Computed values

r2SCAN run on Ta7Fe6 (R-3m), +1.6% biaxial strain parallel to (0001) finished: density of states within about 0.4 eV of the Fermi energy = 0.855 states/eV per atom, spin polarization near the Fermi level = 4.44 %, maximum local spin moment = 1.990 μB
PBEsol run on BaSrNb2O6 (Fm-3m) (remark: doubtful: it includes the strain energy of another functional's geometry) finished: formation energy per atom = -2.88 eV/atom
PBE+U run on Eu2Ni3Al5 (Ibam) finished: cell parameter a = 10.25 Å, unit-cell parameter b = 12.47 Å, c = 5.634 Å
PBEsol run on SnSiC2 (P3m1) finished: elastic tensor component C13 = 60.59 GPa, elastic tensor component C33 = 419.8 GPa, elastic tensor component C44 = 92.39 GPa, Poisson's ratio (Hill) = 0.218, estimated Vickers hardness (empirical correlation) = 17.76 GPa, vL (polycrystal) = 7.749 km/s
PBE run on tetragonal CsAuI3 (I4/mmm) finished: cell parameter a = 8.465 Å, c = 12.51 Å, density = 5.263 g/cm3, nearest-neighbor distance averaged over all atoms = 2.988 Å, minimum first-shell distance around I = 2.618 Å, d_max from I to its first coordination shell = 2.699 Å; vs experiment: a = 8.285, c = 12.085 Å (tetragonal distorted perovskite, single crystal, 298 K, single-crystal X-ray diffraction)
PBEsol+D3(BJ) run on sinoite (disilicon dinitride oxide), uniaxial strain ε = +1% along [001] finished: total energy per atom referenced to zero strain = 1.080 meV per atom, longitudinal stress in uniaxial tension (+) or compression (−) = 2.924 GPa
MACE-MPA-0 (machine-learned potential) run on Ru2N (R-3m), [0001]–[1-100] shear strain: +1.8% finished: total energy per atom referenced to zero strain = 0.505 meV per atom, shear stress = 0.823 GPa
r2SCAN run on rutile nickelous fluoride, -1.6% biaxial strain parallel to (001) finished: average electron effective mass = 2.18 m0
PBE+D3(BJ) run on HfPtS4 (P2/m), -3.6% biaxial strain parallel to (100) finished: volume per atom = 18.9 Å³ per atom
LDA run on Y2ScGaN4 (R-3m) finished: density = 6.052 g/cm3, nearest-neighbor distance averaged over all atoms = 2.256 Å, cell parameter a = 3.263 Å, c = 31.11 Å, Ga-site bond length averaged over the 6 nearest neighbours = 2.201 Å
revPBE run on W4MoN5 (P-6m2) finished: volume per atom = 10.4 Å³ per atom
PBEsol run on TiNb3Li4 (Im-3m) finished: cell parameter a = 6.190 Å, density = 4.962 g/cm3, nearest-neighbor distance averaged over all atoms = 2.680 Å, minimum first-shell distance around Li = 2.680 Å, d_max from Li to its first coordination shell = 2.680 Å
PET-MAD-S 1.6 (machine-learned potential) run on Hf3ZrCN3 (Pmm2) finished: compression modulus = 218 GPa
r2SCAN run on platinum monogermanide (I-4m2) finished: calculated Eg = 0.00 eV; vs experiment: PtGe (Pnma): band gap 0 eV (a metal, no gap)
PBEsol+D3(BJ) run on Ga2AlAs2Sb (I-4m2), +1% biaxial strain parallel to (001) finished: lowest optical phonon frequency at Γ (imaginary shown as negative) = 55.86 cm⁻¹
PBEsol run on CdZnS2 (P3m1), +0.5% biaxial strain parallel to (0001) finished: strain along the (0001) plane normal = -0.376 %